DFT results

According to rigid-ion Morse (force field), MgSiO3 (space group C2/m) has a volume of 9.5 Å³ per atom. In experiments on MgSiO3 (Pbca), the volume is 10.39 Å³/atom (diffraction).

At the rev-vdW-DF2 level, a sheet of SnPtSSe3 (space group Pm) (1 layer) shows a calculated band gap of 0.72 eV.

At the MACE-MPA-0 (machine-learned potential) level, Al4AsP3O16 (space group I-4) shows a shear modulus (Hill average) of 22.13 GPa, a Young's modulus (Hill average) of 50.50 GPa, an elastic constant C11 of 46.19 GPa, an elastic constant C12 of 2.40 GPa, an elastic constant C13 of 15.25 GPa and an elastic constant C33 of 59.19 GPa.

At the vdW-DF-C09 level, a (110)-oriented TaAlO4 surface (space group I4_1md) (6.9 Å thick layer) (remark: doubtful: it includes the strain energy of another functional's geometry) shows a surface energy of 1.64 J/m².

According to PBEsol+D3, Ba4SeS3 (space group Pm-3m) has a hole mass (harmonic mean over directions) of 0.472 m_e, a shear modulus (Hill average) of 25.45 GPa, a Young's modulus (Hill average) of 64.37 GPa, an energy of mixing from BaS and BaSe in the Fm-3m structure of 9.620 meV/atom, a Poisson's ratio (Hill average) of 0.265 and a longitudinal speed of sound in a polycrystal of 4.131 km/s.

According to PBE+D4, the (10-10) surface of wurtzite ZnTe (space group P63mc) (11.1 Å film) has an ionization potential of 5.08 eV. In the lab, ZnTe (cubic) shows an ionisation energy of 5.76 eV (298 K, photoelectric threshold).

At the DFT (r2SCAN) level, nickel-site gallium (GaNi) in ilmenite TiNiO3 (1/8 substitution) shows a net spin moment of the cell of 13 μB and a largest spin moment on one atom of 1.595 μB.

At the DFT-PBE level, a neutral tungsten vacancy (VW) (next to 3 Se and 3 Te) in W2SeTe3 (space group P3m1) (periodic cell with 24 atoms) shows a net spin moment of the cell of 0.003 μB and a largest spin moment on one atom of 0.001 μB.

According to B3LYP, a (11-20)-oriented CuLiS surface (space group P6_3/mmc) (5.8 Å thick layer) has an electron affinity of 2.66 eV.

At the HSEsol level, GaAl3PAs2Sb (space group Cm) (remark: doubtful: it includes the strain energy of another functional's geometry) shows an energy of mixing from Ga4PAs2Sb and Al4PAs2Sb in the Cm structure of 1.311 meV/atom.

At the DFT-PBE level, a film, in (10-10) orientation, of GaN (around 11 angstroms thick, outermost gallium swapped out for indium) shows a mean distance to the nearest neighbour of 1.964 Å, a height between the outermost atoms of 9.579 Å and a distance from a replaced site to the nearest atom of the rest of the film of 2.073 Å.

At the HSE06@PBE level, a (001)-oriented rutile-type ZnF2 surface (6.3 Å thick layer) shows a calculated smallest direct gap of 6.356 eV. Experiment gives bulk ZnF2 (P42/mnm) a band gap of 7.0 eV.

At the optB88-vdW level, a (010)-oriented TiHfO4 surface (space group Pc) (15.8 Å thick layer) shows an electron affinity of 5.09 eV.

At the DFT-PBE level, a (001)-oriented Ni4ZrAs2 surface (space group P4_2/mnm) (9.3 Å thick layer) (remark: doubtful: it includes the strain energy of another functional's geometry) shows a surface energy of 1.55 J/m².

According to DFT-PBE, a (0001)-oriented SnFe3 surface (space group P6_3/mmc) (8.5 Å thick layer) has a density of states within about 0.2 eV of the Fermi level of 0.714 states/eV per atom, a spin polarisation near the Fermi level of -26.02 % and a largest spin moment on one atom of 2.379 μB.

According to DFT (r2SCAN), the (11-20) surface of α-NaFeO2 (space group R-3m) (7.6 Å film) (remark: not the ground state) has a net magnetic moment of 1.05 μB per atom.

At the DFT-PBEsol level, nitrogen-site carbon (CN) in body-centered tetragonal Li3BN2 (1/8 substitution) shows a largest spin moment on one atom of 0.281 μB.

At the PBE0@PBE level, MoW3Se8 (space group Pmm2) shows a calculated widest gap near the Fermi level of 1.939 eV and a calculated gap between filled and empty levels of 1.939 eV.

According to DFT (LDA), the (11-20) surface of GeC5 (space group P3m1) (5.5 Å film) (remark: doubtful: the gap is so narrow that the bands may be crossed or inverted) has a calculated smallest direct gap of 0.144 eV.

At the PET-MAD-S 1.6+D3(BJ) (machine-learned potential) level, a freestanding sheet of GaInSe2 (space group R3m) (3-layer-thick film) shows a cleavage energy of 0.30 J/m².

According to hybrid DFT (HSE06), gallium-site manganese (MnGa) (site 2 of 2) in Ga2YN3 (space group P3m1) (1/8 substitution) has a calculated widest gap near the Fermi level of 0.843 eV, a calculated gap between filled and empty levels of 0.000 eV, a net spin moment of the cell of 4 μB and a largest spin moment on one atom of 3.482 μB.

According to r²SCAN+rVV10, a (010)-oriented B19′ TiNi surface (9.9 Å thick layer) (remark: doubtful: it includes the strain energy of another functional's geometry) has a surface energy of 2.64 J/m².

According to DFT-PBEsol, boron-site carbon (CB) in Co3ScB2 (space group P6/mmm) (doped with 25% carbon) has a density of states within about 0.4 eV of the Fermi level of 0.521 states/eV per atom.

According to DFT-PBE, the (11-20) surface of MnNiAl (space group P63/mmc) (8.3 Å film) has a density of states within about 0.2 eV of the Fermi level of 0.907 states/eV per atom, a spin polarisation near the Fermi level of -35.23 % and a largest spin moment on one atom of 3.303 μB.